DFT results

| Formula | Space group | System | Theory | Remark | Result | observed |
|---|---|---|---|---|---|---|
| AgCu3Sc4O8 | R-3m, #166 | - | MACE-MPA-0 (machine-learned potential) | - | V/N 13.4 Å³/atom | - |
| α-AgGaO2 | R-3m | Te substituting for Ga, 1 in 13 | PBEsol+D3(BJ) | - | computed widest DOS gap near the Fermi level EF 0.906 eV; computed electronic gap between occupied and empty levels 0.000 eV | undoped AgGaO2 (R-3m): optical gap = 2.4 eV (powder, optical onset) |
| W2Ru2Cu3Ni | Fmmm | - | PBEsol | - | mean density of states in a window of roughly ±0.4 eV centred on EF 0.745 states/eV per atom; VRH shear modulus G 66.81 GPa; modulus of elasticity (Hill average) 184.5 GPa; ν_VRH 0.381; longitudinal sound velocity vl (polycrystalline) 5.123 km s⁻¹; polycrystalline transverse sound velocity 2.247 km s⁻¹ | - |
| Al3Fe4V | P4/mmm, #123 | neutral missing vanadium atom (Va_V), 32-atom supercell, elemental reference states | r2SCAN | doubtful | E_f 3.23 eV | - |
| KCuSe | P63/mmc | (11-20) surface, 4.1 Å film | PBEsol | - | surface energy 0.36 J/m² | - |
| WMo | - | (111) film, about 7 Å thick | HISS | - | mean density of states in a window of roughly ±0.2 eV centred on EF 0.657 states/eV per atom | - |
| Sn4TiS5Se5 | Cm, #8 | - | r²SCAN+D3(BJ) | - | directionally averaged hole effective mass (harmonic mean) 0.480 mₑ | - |
| Al4CuRuW2 | Pmm2, #25 | neutral missing Al atom (V_Al) (next to 6 Al, 2 Ru and 4 W), 32-atom supercell, elemental reference states | PET-OMat-S (machine-learned potential) | doubtful: the cell isn't fully relaxed | E_f 2.36 eV | - |